CaPb2SnSe4 (P4/mmm) by r2SCAN+rVV10 → volume 27.9 Å^3/atom
CuHgZnAlS4 (I-4) by r2SCAN+rVV10 → volume 20.1 Å^3/atom
ordered Ba0.5Sr0.5TiO3 (R3m), (11-26) surface plane by r2SCAN+rVV10 → surface energy 1.68 J/m^2
MgNbCoB6 (Pmma), spin-orbit: if heavy by linear response in r2SCAN → r2SCAN electron-phonon coupling constant λ including any spin-orbit correction 0.36
Cs2Hf(O2)F4 (C2) by the Bethe-Salpeter equation for an X-ray absorption spectrum (on r2SCAN's bands) → BSE absorption cross-section at the first O K-edge peak 5.80 Mb
BaPbHf2(BO3)4 (R-3) by r2SCAN → D_calc 6.14 g/cc, decomposition energy ΔEd (compound minus competing phases) 2 meV atom⁻¹, cohesive energy of the solid 6.79 eV per atom
Ag3Au3Ge10P12 (C2) by r2SCAN+rVV10 → D_calc 6.14 g/cc, decomposition energy ΔEd (compound minus competing phases) 23 meV atom⁻¹, cohesive energy of the solid 3.78 eV per atom
CoPt (Pmma), (100) surface by r2SCAN → workfunction 5.13 eV
MgGe (P4/mmm), (201) surface by r2SCAN (remark: perhaps lowered by a distortion) → surface energy 0.49 J/m^2
Be4TeO7 (P63mc) by HSEsol → magnetization M 0.00 Bohr magnetons per atom
Li2CrO3 (C2/m) by r2SCAN+U → largest local moment 1.69 μ_B, μ_0M_s 0.00 T, energy advantage of parallel spin alignment over the best alternative arrangement -14 meV per magnetic atom
MnAg3 (Pm-3m), (221) surface plane by r2SCAN → surface energy 1.11 J/m^2
CaAlC (R-3m) by r2SCAN → ΔHf -0.23 eV per atom
BaIn4Se7 (Pc), (10-1) surface plane by r2SCAN (remark: perhaps lowered by a distortion) → surface energy 0.36 J/m^2
Fe(OH)F (R3m) by r2SCAN+rVV10 (remark: the magnetic order is undecided) → largest local moment 3.39 μ_B, μ_0M_s 0.00 T
manganotapiolite (MnTa2O6) by r2SCAN+U → volume 11.8 Å^3/atom [measured: MnTa2O6 (Pbcn): volume 11.71 Å³/atom (diffraction)]
SnSe (P63mc), (0001) surface by r2SCAN → surface energy 0.03 J/m^2
Sc2Pt2SnTe (I-42d), (213) surface by r2SCAN (remark: may be polar) → surface energy 1.33 J/m^2
Fr2CsH3 (P-3m1), element: H by r2SCAN, harmonic → lowest zone-center optical phonon frequency from r2SCAN (imaginary modes shown as negative) 52 cm-1, highest optical phonon frequency at the Gamma point calculated with r2SCAN without LO/TO splitting 481 cm-1, lowest wavenumber of the cell-doubling phonons calculated with r2SCAN (negative if imaginary) 6 cm-1, frequency of the most unstable phonon mode from r2SCAN (negative, or 0 if all modes are stable) 0 cm-1, maximum phonon energy ħω_max (r²SCAN) 686 cm-1, first moment of the normalized r2SCAN phonon density of states 251 cm-1
PbLa4Ti4O15 (P-3c1) by PBEsol, of the electrons alone, at long wavelengths → refractive index 2.557, birefringence 0.161
SnSb (P63/mmc) by r2SCAN+rVV10 → bulk elastic modulus 28 GPa
Tl5V3O12 (C2/c) by r2SCAN+U → D_calc 6.64 g/cc, decomposition energy ΔEd (compound minus competing phases) 35 meV atom⁻¹
NiHf2S4 (Fd-3m) by r2SCAN → magnetization M 0.00 Bohr magnetons per atom
Cs8Cd9Te15 (Cm), gap: HSE06, wavelength: 589, thickness: 500 by an independent-particle absorption spectrum (r2SCAN+rVV10, shifted to HSE06's gap) → calculated absorption onset relative to the band gap 0.20 eV, 589 nm refractive index 2.66, birefringence Δn at 589 nm 0.202